C26H26S2 in P-1, triclinic
functional: rVV10
lowest ω_opt(Γ) (< 0 if imaginary): 51.92 cm⁻¹

Rb4NaH5 in R-3m
functional: r²SCAN
direction-averaged hole mass mh (harmonic mean): 1.587 mₑ

Pu in Fddd, +3.6% biaxial strain in the (010) plane
functional: GGA-PBEsol
mean atomic volume: 17.4 Å^3/atom
experiment: unstrained Pu (P21/m): volume = 20.04 Å³/atom (diffraction)

Al2LuLaO6 in Imm2, orthorhombic
functional: GGA-PBEsol
theoretical bandgap: 4.36 eV

Gd2B3C2 in Cmmm
functional: HSE
DOS within ~0.2 eV of EF: 0.216 states/eV per atom
spin polarization near the Fermi level: 13.36 %
largest single-site spin moment (m_max): 7.058 Bohr magnetons

In4Mn2Sc in I4/mmm, tetragonal
functional: GGA-PBEsol
polycrystalline transverse sound velocity: 2.214 km s⁻¹
Debye temperature derived from elastic moduli: 274.5 K

C16H22Br6F2As2Sn in P-1, triclinic
functional: rVV10
remark: without LO-TO splitting
highest-frequency Γ mode without LO–TO splitting: 3126 cm⁻¹

Ru7Si2O12 in C2/c, monoclinic
functional: MACE-MPA-0 (machine-learned potential)
remark: doubtful: it relaxed to a cell whose proportions differ from the given one's by over 8%
mean atomic volume: 10.8 Å^3/atom